Crystal  Space group  Theory  Bulk modulus B [GPa]  measured
Li2HgCl4  I-42m  r²SCAN+rVV10  17  -
RuPo2  Pa-3  DFT (r2SCAN)  100  -
FrUNbO6  P4_1  DFT (r2SCAN)  71  -
NaLi2NbS4  I-42m  DFT (r2SCAN)  28  -
jeppeite (potassium hexatitanate)  C2/m  r²SCAN+rVV10  131  -
MoGaB  Cmcm  DFT (r2SCAN)  226  -
GeF3  P2_1/c  DFT (r2SCAN)  17  -
TlSeCl  P1  r²SCAN+rVV10  21  -
Yb2GaSi2  P4/mbm  DFT (r2SCAN)  70  -
lithium metaborate  I-42d  DFT (r2SCAN)  172  -
CdZn(CO3)2  P-3  DFT (r2SCAN)  120  -
scandium trifluoride  Pnma  DFT (r2SCAN)  94  ScF3 (Pm-3m): bulk modulus 61 GPa (290 K, neutron powder diffraction)